First-principles data

According to HSE06, Ta4Pd3Te16 (#12) has a computed band gap of 0.00 eV. Experiment gives it a band gap of 0 eV (a metal, no gap).
At the r²SCAN level, Na2LiRuF6 (P21/c) shows a hole mass (along b) of 16 m_e.
At the r²SCAN level, Co2Ni9Ga (P4/mmm) shows a width of hyperbolic range of 0.00 eV and a mean interband ε2 from 800 to 2500 nm of 56.
According to r²SCAN+rVV10 shifted to the HSE06 gap, C12H14Cl2N6O4 (#2) has an onset of direct absorption at 1 per μm of 3.61 eV, a computed onset above band gap of 0.00 eV, an onset of direct absorption at 10 per μm of 4.94 eV, a direct absorption at 589 nm of 0.00 per μm and an efficiency of an ideal solar cell 0.5 μm thick by direct absorption of 0.8 %.
At the r²SCAN level, SrScPt2Ga (#119) shows a field gradient Vzz (Sr) of 7.78 ×10²¹ V/m², a field gradient's asymmetry (Sr) of 0.00, a quadrupole coupling size (Sr) of 57.4 MHz, a highest NQR line (Sr) of 9.56 MHz, a field gradient Vzz (Sc) of 2.29 ×10²¹ V/m² and a field gradient's asymmetry (Sc) of 0.00.
According to r²SCAN+rVV10 shifted to the HSE06 gap, KNa2Mg2H7 (#139) has a refractive index at 589 nm (across c) of 1.80 and a refractive index at 589 nm (along c) of 1.79.
At the r²SCAN level, Sc3Pd2Zn3 (#189) shows a states at the Fermi level of 0.63 per eV per atom.
According to HSE06, NaTl2US4 (P2/m) has a computed least direct gap of 1.57 eV.
At the r²SCAN level, ScW2 (#227) shows an interband ε2 (3 eV) of 14 and an interband ε2 (5 eV) of 12.
At the r²SCAN level, Bi2CmO4Cl (#123) shows an energy above hull of 0.0 meV/atom, a cohesive energy of 4.74 eV/atom, a density of 9.13 g/cm³, a net moment of 0.00 μB per formula unit and a formation energy with spin-orbit coupling of -1.998 eV/atom.
According to r²SCAN, Sc4InSiC2 (#187) has a formation energy of -0.66 eV/atom.
At the r²SCAN+U level, FeF2 (Pbcn) shows a formation energy of -2.51 eV/atom. When FeF2 (P42/mnm) is measured, the formation enthalpy is -2.43 eV/atom (298 K).